{"compound": "hexagonal InVP2Br2", "space_group": "P-6m2", "system": "same cell size and shape as InVP2I2", "method": "PBE+D3(BJ)", "mean nearest-neighbour distance [Å]": 2.615, "average Br-site bond length (3 nearest neighbors) [Å]": 2.941}
{"compound": "In4AlBP6", "space_group": "P3m1", "method": "PBEsol", "volume [Å³ per atom]": 22.2}
{"compound": "trigonal ordered Zn2Ge0.5Si0.5O4", "space_group": "P3m1", "method": "PBEsol", "elastic Debye temperature θD [K]": 358.6}
{"compound": "Ti3Nb", "space_group": "I4/mmm", "method": "PBE", "ρ_calc [g/cm³]": 5.603, "mean nearest-neighbour distance [Å]": 2.816, "lattice parameter a [Å]": 3.982, "lattice constant c [Å]": 8.843, "minimum Nb–neighbor distance d_min [Å]": 2.816}
{"compound": "trigonal ordered Ge0.875Sn0.125", "space_group": "P3m1", "method": "GFN1-xTB (tight binding)", "volume [Å³ per atom]": 25.3}
{"compound": "trigonal CdZn5O6", "space_group": "P3m1", "system": "external pressure of 16 GPa", "method": "PET-OMat-S (machine-learned potential)", "volume [Å³ per atom]": 11.8}
{"compound": "rhombohedral PdNiSi4", "space_group": "R-3m", "system": "same cell size and shape as CoNiSi4", "method": "optB86b-vdW", "theoretical E_gap [eV]": 0.00}
{"compound": "hexagonal CrNbN2", "space_group": "P-6m2", "method": "MACE-MPA-0 (machine-learned potential)", "remark": "not the ground state", "elastic stiffness c44 [GPa]": 69.94, "Hill-averaged Poisson ratio": 0.311, "aggregate compressional wave velocity VP [km s⁻¹]": 6.999, "speed of sound (shear waves, polycrystal) [km s⁻¹]": 3.664, "elastic Debye temperature θD [K]": 571.0}
{"compound": "trigonal ZrHf2C2Si", "space_group": "P3m1", "system": "-1.2% isotropic strain within the (0001) plane", "method": "PET-OMat-S (machine-learned potential)", "volume [Å³ per atom]": 14.6}
{"compound": "WC-type niobium nitride", "method": "r2SCAN", "volume [Å³ per atom]": 10.9, "experiment": "volume = 10.44 Å³/atom (diffraction)"}
{"compound": "orthorhombic InCuO", "space_group": "Cmme", "method": "PBE", "remark": "doubtful: it relaxed to a cell whose proportions differ from the given one's by over 8%", "volume [Å³ per atom]": 19.0}
{"compound": "monoclinic ordered NbAs0.25P0.75", "space_group": "C2", "system": "+3% [001]/[010] shear strain", "method": "SevenNet-0 (machine-learned potential)", "strain energy [meV/atom]": 2.725, "shear stress [GPa]": 1.748}
{"compound": "cubic TiTaRuCo", "space_group": "F-43m", "system": "external pressure of 2 GPa", "method": "PBE", "lattice parameter a [Å]": 6.156, "ρ_calc [g/cm³]": 11.07, "mean nearest-neighbour distance [Å]": 2.666, "average Co-site bond length (8 nearest neighbors) [Å]": 2.666}
{"compound": "orthorhombic TaNbO5", "space_group": "Pmn2_1", "system": "+3% isotropic strain within the (001) plane", "method": "PBEsol", "theoretical Eg (direct) [eV]": 2.901}
{"compound": "MgO", "space_group": "Fm-3m", "method": "LDA", "volume [Å³ per atom]": 9.0, "experiment": "volume = 9.34 Å³/atom (diffraction)"}
{"compound": "monoclinic Mg5Zn2O7", "space_group": "C2/m", "system": "+3% strain applied along the [010] axis", "method": "PBEsol", "static k value": 15.8}